Computed values

Calculations on spinel zinc gallium oxide (using the r²SCAN-relaxed structure) with r2SCANh yield a theoretical band-gap energy of 4.15 eV.

With r2SCANh, we obtain for rhodochrosite (manganous carbonate) in #167 an E_f of -1.81 eV atom⁻¹. In experiments on MnCO3 (R-3c), the formation enthalpy is -895 kJ/mol (298 K).

Calculations on pyrope (Mg3Al2Si3O12) with vdW-DF-cx yield a C33 of 286 GPa, a C44 of 88.7 GPa and a C66 of 88.7 GPa. Experimentally, it has a C44 of 91.6 GPa (pyrope, garnet, single crystal, 298 K).

With HSE06+D3, we obtain for tetragonal bismuthyl bromide an average volume per atom of 20.0 Å^3/atom. In experiments on it, the volume is 20.64 Å³/atom (diffraction).

Calculations on wurtzite beryllium monoxide with MS2 yield a longitudinal sound velocity of 12.1 km/s, a shear wave velocity of 7.37 km/s and a Debye temperature θ_D of 1277 K. When BeO (P63mc) is measured, the longitudinal speed of sound is 12.05 km/s (bromellite, polycrystal, 298 K, ultrasonic interferometry), the transverse speed of sound is 7.411 km/s (wurtzite, 298 K, Hill average from single-crystal constants, ultrasonic pulse) and the Debye temperature is 1173 K.

Calculations on AlTi4N3 MAX phase with HSE06 yield a C33 of 409 GPa, a C44 of 177 GPa and a C66 of 169 GPa.

With vdW-DF-cx, we obtain for chalcopyrite zinc tin diphosphide a C33 of 108 GPa, a C44 of 51.9 GPa and a C66 of 51.9 GPa.

With optB88-vdW, we obtain for chalcopyrite zinc tin diarsenide in #122 a C33 of 82.1 GPa, a C44 of 39.7 GPa and a C66 of 39.9 GPa.

With B3LYP, we obtain for Cs2AgF4 in #64 an E_f of -2.27 eV atom⁻¹.

With r2SCAN, we obtain for o-Fe7C3 in #62 a local spin moment on Fe of 2.44 μ_B.

With an optimally tuned hybrid with spin-orbit coupling, we obtain for orthorhombic indium orthovanadate (using the r²SCAN-relaxed structure) a theoretical smallest direct band-gap energy E_g,dir of 5.34 eV.

With revPBE+D3, we obtain for CaSnSiO5 in C2/c an E_f of -2.51 eV atom⁻¹.

With rev-vdW-DF2, we obtain for half-Heusler HoNiSb an E_f of -0.93 eV atom⁻¹.

With revTPSS, we obtain for hexagonal Laves phase YOs2 an E_f of -0.23 eV atom⁻¹. Experimentally, it has a formation enthalpy of -74.4 kJ/mol (powder, direct synthesis calorimetry at 1473 K).

With revTPSS, we obtain for sulvanite copper niobium sulfide in #215 an average volume per atom of 20.3 Å^3/atom. Measurements on it find a volume of 20.80 Å³/atom (294 K, diffraction).

Calculations on Tl4CdI6 in P4/mnc (on the r2SCAN+rVV10 structure) with r2SCANh yield a theoretical band-gap energy of 2.82 eV. Experimentally, it has a band gap of 2.8 eV.